Simulation summary

PBEsol predicts that Cr2 Ge1 N1 [P6₃/mmc] has a mean atomic volume of 10.8 Å³ per atom. WC predicts that NiCu6 [R-3] has a mean atomic volume of 11.3 Å³ per atom. BEEF-vdW gives 18R-tin diselenide a mean atomic volume of 29.7 Å³ per atom. In the lab, SnSe2 (P-3m1) shows a volume of 25.73 Å³/atom (diffraction). r2SCAN predicts that Mo2 Nb1 S4 [C2/m] has a mean atomic volume of 16.8 Å³ per atom. r2SCAN gives Al2 Ir3 Nb1 [P4/mmm] a mean atomic volume of 14.2 Å³ per atom. SevenNet-0 (machine-learned potential) predicts that Mg1 O16 P4 Pb2 Zn1 [C2/m] has a mean atomic volume of 12.7 Å³ per atom. HSE06 predicts that ceria (CeO₂) [Fm3̄m] has a mean atomic volume of 13.1 Å³ per atom. As measured, it has a volume of 13.18 Å³/atom (298 K, diffraction). PBEsol gives Hf4AuGeC2 [P-6m2] a mean atomic volume of 15.8 Å³ per atom. OFR2 gives B2 Nb1 W1 [Amm2] a mean atomic volume of 10.8 Å³ per atom. PET-MAD-S 1.6 (machine-learned potential) gives MgGeP2 [I-42d] (at 1.5 GPa) a mean atomic volume of 21.7 Å³ per atom. r2SCAN-L predicts that Hf1 Pt3 Zn2 [P4/mmm] (remark: doubtful: it relaxed to a cell whose proportions differ from the given one's by over 8%) has a mean atomic volume of 15.8 Å³ per atom. rVV10 gives C₁₀H₁₄N₄O₃ [P1̄] (under 2 GPa) a mean atomic volume of 8.3 Å³ per atom. Experiment gives C10H14N4O3 (P-1) at ambient pressure a volume of 9.83 Å³/atom (298 K, diffraction). r2SCAN predicts that Al5 Co2 [P6₃/mmc] (-0.8% biaxial strain parallel to (112̄0)) has a mean atomic volume of 13.3 Å³ per atom. Measurements on unstrained Al5 Co2 (P63/mmc) find a volume of 13.67 Å³/atom (diffraction). PBEsol predicts that Mg1 Mn4 Se2 Te3 [I4̄m2] (NM calculation) has a mean atomic volume of 22.1 Å³ per atom. optB88-vdW predicts that La3 Te4 [R3̄m] has a mean atomic volume of 38.0 Å³ per atom. Experimentally, La3 Te4 (I-43d) has a volume of 31.79 Å³/atom (diffraction). r2SCAN gives Ru2 Si1 [P6₃/mmc] a mean atomic volume of 13.2 Å³ per atom. PET-OMat-S+D3(BJ) (machine-learned potential) gives C2 N2 S1 [Pbca] (+2% biaxial strain parallel to (100)) a mean atomic volume of 17.5 Å³ per atom. When unstrained C2 N2 S1 (Pbca) is measured, the volume is 18.88 Å³/atom (diffraction). r2SCAN predicts that Al1 As1 In3 N3 [Pm] (-1.2% biaxial strain parallel to (100)) has a mean atomic volume of 16.6 Å³ per atom. r2SCAN+SOC predicts that Sc3In2N5 [Immm] (+3% biaxial strain in the (100) plane) has a mean atomic volume of 12.4 Å³ per atom. PBEsol gives Ba1 Cl4 Sr1 [P4/mmm] (+0.8% biaxial strain parallel to (110)) a mean atomic volume of 29.9 Å³ per atom. r2SCAN gives Cd4 Se5 Sn1 [I4/mmm] (under uniaxial strain of -0.75% in the [110] direction) a mean atomic volume of 23.7 Å³ per atom. HSE06+D3 predicts that Cd1 F1 O2 Sb1 [P2₁/m] (under uniaxial strain of -2% in the [010] direction) has a mean atomic volume of 15.7 Å³ per atom. r2SCAN predicts that Ni8PdAu3 [P-6m2] has a mean atomic volume of 13.1 Å³ per atom. HSE06+D3 predicts that C₂H₅O₃Re [P2₁/c] has a mean atomic volume of 11.3 Å³ per atom. In experiments on C2H5O3Re (P21/c), the volume is 11.16 Å³/atom (150 K, diffraction).